Simulation summary

Formula	Space group	System	Functional	Remark	Result	observed
Ca₃Al₂P₄	No. 15	-	strained cells' levels (r2SCAN, without spin-orbit coupling)	-	hole deformation potential 2.7 eV	-
Sn₂MoO₆	No. 14	(001) slab	r²SCAN	-	ionization energy 4.04 eV	-
FeIrBr₆	No. 163	-	r2SCAN+U+rVV10	-	net spin moment 0.00 μB per atom	-
BaSrInSbO₆	No. 216	-	G0W0 with spin-orbit coupling	-	calculated E_gap 3.44 eV	-
LiSnI₃	No. 148	-	HSE	-	calculated E_gap 3.07 eV	-
Ba3Ga4O9	P-1	-	PBE0	-	calculated E_gap 5.42 eV	-
Ti₄N₃	No. 166	(10-14) slab	r²SCAN	-	surface energy per unit area 2.20 J/m^2	-
HgIn₄As₄Se	No. 160	-	r²SCAN	-	electron-phonon coupling strength calculated with r2SCAN at a hole concentration of 0.05 per atom 0.196; ω_log (r2SCAN, 0.05 holes/atom) 10.5 meV; anisotropic Tc at a doping of 0.05 holes per atom (r2SCAN) 0.0 K; superconducting Tc at 0.05 holes/atom (r2SCAN) 0.0 K	-
Mg₄GeN₄	No. 2	-	HSE	-	calculated minimum vertical gap between the valence and conduction bands 2.68 eV	-
YSnGe	Cmcm	-	Meep, on r2SCAN	-	wire-grid extinction ratio (ER) at λ = 365 nm 31.2 dB; 365 nm transmittance as a wire-grid polarizer 66 %	-
MnWO₄	No. 13	temperature: 300	Boltzmann equation in the hybrid HSE06	-	average fractional linewidth Γ/ω at T = 300 K from the HSE06 phonon BTE 2.22 %; relative coherence contribution to the lattice thermal conductivity at 300 K (BTE, HSE06) 7.09 %	-
BeSnAsP	No. 9	(22-1) slab	r²SCAN	may be polar	surface energy per unit area 1.02 J/m^2	-
SrMgGa₄	No. 191	-	r²SCAN	-	rms Fermi velocity 8.79 10⁵ m/s; plasma frequency along the a axis 7.32 eV; plasma energy along the b direction 7.32 eV; c-axis plasma frequency 4.69 eV	-
AgCuIn₂Se₄	No. 82	-	HSE	-	calculated minimum vertical gap between the valence and conduction bands 0.82 eV	AgCuIn2Se4 (alloy, I-42d): band gap = 1.14 eV (film, optical absorption)
TiW₂O₈	No. 12	-	r2SCAN+rVV10	-	lattice thermal conductivity along the most conductive direction at 300 K (BTE, r2SCAN) 5.17 W m-1 K-1	-
W₂B	No. 140	-	r²SCAN	-	E_form -0.27 eV per atom	formation enthalpy = -87 kJ/mol (single crystal)